1. YCoGa₅ in P4/mmm, no. 123, Ni_Co defect, 1 in 4: GGA-PBEsol mean density of states in a window of roughly ±0.4 eV centred on EF 0.374 states/eV per atom
2. Ag₂In₂AsBr in Pmn2₁, no. 31, V_In⁰ defect (next to 2 Ag and 2 As), 24-atom cell, from the pure elements: PET-OMat-S+D3(BJ) (machine-learned potential) E_f 0.64 eV
3. SnSi3C2Ge2 in P3m1: GGA-PBE cell parameter a 3.643 Å, c 12.07 Å
4. CdAl₂ (100) surface in Immm, no. 71, 4.3 Å film: GGA-PBEsol (remark: doubtful) mean density of states in a window of roughly ±0.2 eV centred on EF 0.531 states/eV per atom
5. InAlSb₂ in P-4m2, no. 115, In_Al⁰ defect, 32-atom cell, from the pure elements: GGA-PBEsol E_f 0.07 eV
6. tetragonal rutile vanadium(IV) oxide (100) surface, 6.9 Å film: PBE+U (remark: doubtful: it includes the strain energy of another functional's geometry) surface energy per unit area 0.73 J m⁻²
7. Ta3Nb2C5 in C2/m, neutral N interstitial, 30-atom cell: GGA-PBE mean density of states in a window of roughly ±0.4 eV centred on EF 0.308 states/eV per atom
8. GaS (gallium monosulfide) in R3m, no. 160, sheet, 2 layers: PBE+D3(BJ) calculated VBM–CBM gap 2.08 eV; vs experiment: GaS (3-layer polytype, R3m): band gap = 2.53 eV (nanostructure, optical)
9. NbW₂S₆ in Cm, no. 8: PBE+D3(BJ) average volume per atom 17.6 Å3/atom
10. Al₃Cu in Pm-3m, no. 221: EAM (force field) average volume per atom 13.7 Å3/atom
11. KNa4Cl5 in C2/m, Li substituting for Na (site 1 of 2), 1 in 12: PBE0@PBE calculated widest band gap in the vicinity of the Fermi level 7.210 eV, calculated ε(lowest unoccupied) − ε(highest occupied) 7.210 eV
12. YSc₄N₅ (100) surface in C2/m, no. 12, 4.7 Å film: GGA-PBE ⟨dNN⟩ 2.031 Å, distance between the top and bottom atomic planes of the slab 3.261 Å, shortest interatomic distance d_min 1.988 Å
13. chalcopyrite CuBS₂, Cl_S defect, 1 in 16: GGA-PBE ΔE_sub 1.44 eV
14. BiSbSe₃ in R3m, no. 160, sheet, 2 layers: r2SCAN+D3(BJ) calculated lowest direct bandgap 0.578 eV
15. TiCu (100) surface in Pnma, no. 62, 10.4 Å film: GGA-PBE vacuum work function 3.46 eV
16. Au2CuSn3 in P-3m1: r²SCAN (remark: doubtful: it includes the strain energy of another functional's geometry) formation enthalpy -0.10 eV/atom
17. Cs₂AgYF₆ in Fm-3m, no. 225: LDA cell parameter a 8.972 Å
18. HfZrSe₄ in C2/m, no. 12: PBE+D3(BJ) average volume per atom 24.2 Å3/atom
19. In4Se3S in C2/m, sheet, 1 layer: HSE06@PBE calculated VBM–CBM gap 2.38 eV
20. TaMo4 in R-3m, (0001) surface, 9.1 Å film: EAM (force field) surface energy per unit area 2.65 J m⁻²
21. Ga₂AsSb (11-20) surface in R3m, no. 160, 10.4 Å film: GGA-PBEsol ⟨dNN⟩ 2.510 Å, distance between the top and bottom atomic planes of the slab 9.231 Å, shortest interatomic distance d_min 2.416 Å
22. GaAlSb₂ in P-4m2, no. 115, In_Ga defect, 1 in 8: PW91 calculated widest band gap in the vicinity of the Fermi level 0.524 eV, calculated ε(lowest unoccupied) − ε(highest occupied) 0.524 eV
23. Ga₅AlP₅As in Pm, no. 6, Sn_Ga defect (site 1 of 5), 1 in 10: LDA calculated widest band gap in the vicinity of the Fermi level 1.067 eV, calculated ε(lowest unoccupied) − ε(highest occupied) 0.000 eV
24. ThAgPO, (100) film, about 8 Å thick (on the ordered crystal's own axes), with Sn for the outermost Th: GGA-PBEsol mean density of states in a window of roughly ±0.2 eV centred on EF 0.608 states/eV per atom